First-principles data

We ran our DFT code (PBEsol) on Si: the Si(001) surface with 1 B, 2 Cl and 1 H added, structure 44ed84 and found that its energy relative to the starting structure is -0.91 eV.

When the (100) surface plane of magnesium gallium selenide in P-42m is calculated with DD-RSH-CAM, with the vacuum from r2SCAN+rVV10, the ionisation energy (DD-RSH-CAM) is 7.81 eV and the depth of the DD-RSH-CAM conduction band minimum below the vacuum level is 4.90 eV.

We ran VASP (PBEsol with hybrid band edges) on WS2–MoS2 alloy (30% MoS2) doped with Ta to 10^20.7 cm⁻³, grown at 1100 °C, anion share 0.75 and a hydrogen partial pressure of 10^−2 bar, with a post-growth anneal at 500 °C (remark: hydrogen from H2 or its compound with the anion, whichever gives it the lower chemical potential; in holes, at the solubility limit) and found that its log₁₀(doping limit/cm⁻³) is 20.58.

We ran r2SCAN meta-GGA on beta-magnesium molybdate and found that its atomic volume is 13.4 Å³/atom. In experiments on it, the volume is 13.23 Å³/atom (293 K, diffraction).

When fourfold-coordinated vacancy adjacent to Ti and Mg in Y2O3 at Δμ(O) = −4 eV is calculated with VASP (PBEsol, Makov-Payne), the thermal trap depth of the first electron is 1.44 eV, the effective correlation energy U is 0.518 eV and the Eb is 1.88 eV.

When Cd2Ge5Se12 in I-4 is calculated with r2SCAN+rVV10, the density is 4.92 g/cm^3, the energy relative to the most stable decomposition products is 10 meV atom⁻¹ and the cohesion energy is 3.30 eV/atom.

We ran r2SCAN+rVV10 on LuCuOSe in P4/nmm and found that its formation enthalpy is -2.15 eV/atom.

We ran r2SCAN meta-GGA on MgHgSb in Pnma (without spin polarization) and found that its atomic volume is 25.7 Å³/atom.

When TiGeSe in P4/nmm (compare: mixture) is calculated with RPBE, the Eg (RPBE) is 0.00 eV.

We ran r2SCAN+rVV10 on CsRbPtGe in P21/m and found that its atomic volume is 36.6 Å³/atom.

When 35 nm P-doped Si (4×10²⁰ cm⁻³) on B-doped Si (4×10¹⁸ cm⁻³) after annealing at 1220 °C for 0.001 s is calculated with VASP (r2SCAN) with the Fermi model, the distance the dopant is driven in is 5.02 nm, the sheet resistance Rsq is 147 Ω/sq, the junction steepness is 0.768 nm/decade and the electrically active surface concentration is 28.8 10¹⁹ cm⁻³.

We ran HSE06 hybrid DFT on La2GeCl2 in R-3m and found that its calculated electronic band gap is 0.70 eV.